DFT results

Q: What does GGA-PBE give for rhombohedral MoN2V (space group R-3m, No. 166) (cell parameters taken from TaMoN2)?
A: The DOS within ~0.2 eV of EF is 0.958 states/eV per atom, the mean magnitude of the group velocity on the Fermi surface is 2.790 10⁵ m/s and the spin polarization near EF is 46.82 %.

Task: estimate the DFT-LDA result for orthorhombic Ge2SSe (space group Pmn2_1, No. 31).
Answer: electron band mass 0.24 m0

Q: What does revTPSS give for cubic Laves phase Co2Ta (cell parameters taken from ZrCo2)?
A: The DOS within ~0.2 eV of EF is 1.385 states/eV per atom, the spin polarization near EF is -29.73 % and the maximum local spin moment is 0.458 Bohr magnetons.

Q: What does GGA-PBE give for GaVC2 (space group R3m)?
A: The Debye temperature (elastic) is 523.7 K.

Q: What does GGA-PBE give for orthorhombic AlAsGaP (space group Pmm2, No. 25) ((010)-plane biaxial strain: -2.4%)?
A: The electron band mass is 0.36 m0.

Task: estimate the GGA-PBE result for ScH2F (space group P4/mmm).
Answer: average volume per atom 15.4 Å³/atom

Q: What does DFT-LDA give for rhombohedral B3Ca3LiMgN6 (space group R-3m, No. 166) ((0001)-plane biaxial strain: +3.6%)?
A: The calculated bandgap energy is 1.87 eV.

Q: What does GGA-PBEsol give for NbTi2VO8 (space group Cm)?
A: The net magnetization is 0.17 μB per atom.

Q: What does PET-OMat-S (machine-learned potential) give for trigonal Mo2W (space group P-3m1, No. 164) ((0001)-plane biaxial strain: +1.2%)?
A: The strain-induced change in total energy is 6.031 meV per atom and the ⟨σ∥⟩ (tension positive) is 5.007 GPa.

Task: estimate the PBE+D3 result for tiemannite (mercury selenide) (pressure: 2 GPa).
Answer: average volume per atom 28.7 Å³/atom
As measured, HgSe (F-43m) at ambient pressure has a volume of 27.98 Å³/atom (diffraction).

Task: estimate the GGA-PBE result for trigonal F6TiTl2 (space group P-3m1, No. 164).
Answer: cell length a 6.039 Å, c 4.982 Å, crystallographic density Dx 6.023 g cm⁻³ and mean distance to the closest neighbouring atom 2.152 Å
As measured, F6TiTl2 (P-3m1) has a = 5.961, c = 4.856 Å (powder X-ray diffraction).

Q: What does Stillinger-Weber (force field) give for trigonal Cd2HgS2Se (space group P3m1, No. 156)?
A: The incompressibility is 61 GPa.